Simulation summary

At the r²SCAN level, the bismuth hafnium sulfide BiHf4S3 in P-6m2 shows a formation energy of -1.23 eV atom⁻¹.
According to r2SCAN+rVV10, Y3As2Se in Immm has a magnetic moment of 0.00 Bohr magnetons per atom.
According to r²SCAN, ZrGeTe in P4/nmm has a modulus of rigidity of 34 GPa and a Young's modulus (Y) of 80 GPa.
According to derived from Berry phases for the Born charges (r2SCAN), Cu6Cr3RhMo4O24 in C2/c has a largest principal Born effective charge of Mo of 10.91 e.
According to r²SCAN, magnesium metaborate in I-4 has a magnetic moment of 0.00 Bohr magnetons per atom.
According to r²SCAN, Zn6Ge5SiAs12 in I-4 has a volume per atom of 22.4 A^3/atom.
At the r²SCAN level, Sc3MgAl7Ge in Pmmm shows a magnetic moment of 0.00 Bohr magnetons per atom.
According to isotropic Eliashberg theory in r2SCAN, the praseodymium thulium lead germanide Pr4TmPb3Ge in Cmc21 has a Tc obtained from the isotropic Eliashberg equations with the r²SCAN functional of 0.2 K.
According to PBE0, the cesium erbium aluminum oxide Cs2ErAlO4 in I-4 has a formation energy of -2.66 eV atom⁻¹.
According to r2SCAN+U, the (10-1) surface of bismuth iron gallium oxide Bi3Fe2GaO9 in Cc has a surface formation energy of 0.98 J m⁻².
According to HSE, the strontium magnesium zinc nitride Sr3Mg4Zn2N6 in C2/m has a theoretical band gap of 2.48 eV.
According to r²SCAN, the Cs-Sn-Bi compound CsSnBi in C2221 has a lattice thermal conductivity along the most conductive direction at 300 K (BTE, r2SCAN) of 0.27 W m-1 K-1.
At the r2SCAN+U level, SrMg30NiO32 in P4/mmm (remark: the magnetic order is undecided) shows a max. atomic moment of 1.69 μB, a saturation magnetisation μ_0M_s of 0.04 T and a FM stabilisation energy against the most favourable competing order of 0.0 meV per magnetic atom.
At the r2SCAN+rVV10 level, the (001) surface of Ga2Ge3Se in I-4m2 shows a WF of 5.09 eV.
Experimentally, LiBO2 (P21/c) has an optical gap of 7.56 eV (vacuum-UV transmission cutoff). At the HSE level, LiBO2 in I-42d shows a theoretical band gap of 9.21 eV.
At the r2SCAN+rVV10 level, the yttrium telluride YTe2 in P4/nmm shows a theoretical density of 6.59 g cm⁻³, a cohesive energy of 4.49 eV atom⁻¹ and a D(EF) of 0.16 per eV per atom.